crystal & symmetry & system & experimental value & functional & remark & result \\
\hline
Li$_{2}$CdI$_{4}$ & Cmmm & - & - & HISS+SOC & - & theoretical band gap E$_{g}$ 3.21 eV \\
Ba$_{2}$SrNSb & P4/mmm & - & - & LDA & - & theoretical band gap E$_{g}$ 0.00 eV \\
Ge4Se3Te & Cmmm & - & Ge4Se3Te (alloy, P63mc): bulk modulus 20 GPa (synchrotron powder XRD in a diamond anvil cell) & PBEsol & - & bulk modulus 63 GPa \\
cadmoselite (cadmium selenide) & - & [11$\bar{2}$0] axis strained uniaxially by -0.75% & unstrained CdSe (hexagonal, P63mc): band gap 1.74 eV & TPSSh & - & theoretical band gap E$_{g}$ 1.38 eV \\
LuInSe2 & R-3m & - & - & PET-OMat-S (machine-learned potential) & - & lowest Γ-point phonon frequency excluding acoustic modes (imaginary reported as negative) 41.04 cm^-1 \\
AgAl$_{3}$ & Pmmn & - & - & LDA & - & theoretical band gap E$_{g}$ 0.00 eV \\
strontium scandate & Ama2 & +1% biaxial strain in (010), no Poisson relaxation & - & r2SCAN & - & E$_{strain}$ 1.357 meV/atom; avg. in-plane stress (+ = tension) 1.254 GPa \\
Cd6S5Se & P31m & - & - & PET-OMat-S (machine-learned potential) & - & bulk modulus 51 GPa \\
K$_{2}$AlGaS$_{4}$ & C2 & - & - & r2SCAN+D3(BJ) & doubtful: it includes the strain energy of another functional's geometry & ΔH$_{mix}$ relative to KAlS$_{2}$ (C2/c) and KGaS$_{2}$ (C2/c) 2.346 meV/atom \\
cubic inverse perovskite Ca$_{3}$GeO & - & [001] axis strained uniaxially by +0.75% & unstrained Ca3GeO (Pm-3m): volume 21.14 Å³/atom (diffraction) & SCAN0 & - & cell volume per atom 20.9 Å³ per atom \\
ordered Mg$_{0.5}$Hg$_{0.5}$O & R$\bar{3}$m & - & - & SG4 & doubtful & conduction-band effective mass 0.42 m_e \\
Ce$_{2}$Fe$_{3}$CoP$_{4}$ & C222 & - & - & PBEsol & doubtful: the cell and its end members may not have kept one structure & ΔH$_{mix}$ relative to CeFe$_{2}$P$_{2}$ (I4/mmm) and CeCo$_{2}$P$_{2}$ (I4/mmm) 6.282 meV/atom \\